Simulation summary

Q: What does r2SCAN+D3(BJ) give for CH7N7O4 (Pc) (under an applied pressure of 4 GPa)?
A: The unit-cell parameter a is 3.178 Å, the lattice constant b is 6.951 Å, the c is 13.47 Å, the density ρ is 2.045 g/cm^3, the nearest-neighbor distance averaged over all atoms is 1.114 Å and the smallest first-neighbour distance of hydrogen is 1.005 Å.
When CH7N7O4 (Pc) is measured, a = 3.599 Å (single crystal, 293 K, single-crystal X-ray diffraction, on the paper's own axes).

Task: estimate the GGA-PBEsol result for Cd2SnPbPAs3 (P1) (+3% biaxial strain in the (001) plane).
Answer: unit-cell parameter a 6.251 Å, lattice constant b 6.292 Å, c 7.299 Å, density ρ 5.854 g/cm^3, nearest-neighbor distance averaged over all atoms 2.602 Å and smallest first-neighbour distance of tin 2.549 Å

Q: What does r²SCAN give for CsCoCl3 (P63/mmc)?
A: The unit-cell parameter a is 7.249 Å, the c is 5.978 Å, the density ρ is 3.640 g/cm^3 and the nearest-neighbor distance averaged over all atoms is 2.683 Å.
When it is measured, a = 7.19, c = 6.03 Å (hexagonal, CsNiCl3 type).

Q: What does r²SCAN give for BiSc4S3 (I4/mmm)?
A: The unit-cell parameter a is 5.483 Å, the c is 10.84 Å, the density ρ is 4.943 g/cm^3, the nearest-neighbor distance averaged over all atoms is 2.639 Å, the smallest first-neighbour distance of bismuth is 2.741 Å and the longest Bi–X distance (X = first-shell neighbor) is 2.910 Å.

Q: What does r²SCAN give for BaAgBiS3 (P21/m)?
A: The unit-cell parameter a is 8.550 Å, the lattice constant b is 4.172 Å, the c is 9.194 Å, the density ρ is 5.773 g/cm^3, the nearest-neighbor distance averaged over all atoms is 2.762 Å and the conventional-cell β is 105.1 °.

Q: What does HSE06+D3 give for C8H6S2 (P21/c)?
A: The unit-cell parameter a is 8.541 Å, the lattice constant b is 5.817 Å, the c is 8.203 Å, the density ρ is 1.440 g/cm^3, the nearest-neighbor distance averaged over all atoms is 1.195 Å and the conventional-cell β is 109.8 °.
Experiment gives it a = 7.734, b = 5.729, c = 8.933 Å (single crystal, 133 K, single-crystal X-ray diffraction, on the paper's own axes).

Task: estimate the HSE result for ZnHgMgS3 (Imm2).
Answer: unit-cell parameter a 4.000 Å, lattice constant b 4.006 Å, c 17.04 Å, density ρ 4.701 g/cm^3 and nearest-neighbor distance averaged over all atoms 2.424 Å

Q: What does GGA-PBEsol give for MnVBaP2 (I-4m2) (-0.75% isotropic strain within the (001) plane) (remark: doubtful)?
A: The unit-cell parameter a is 3.748 Å, the c is 13.15 Å, the density ρ is 5.486 g/cm^3, the nearest-neighbor distance averaged over all atoms is 2.518 Å, the smallest first-neighbour distance of barium is 3.260 Å and the longest Ba–X distance (X = first-shell neighbor) is 3.260 Å.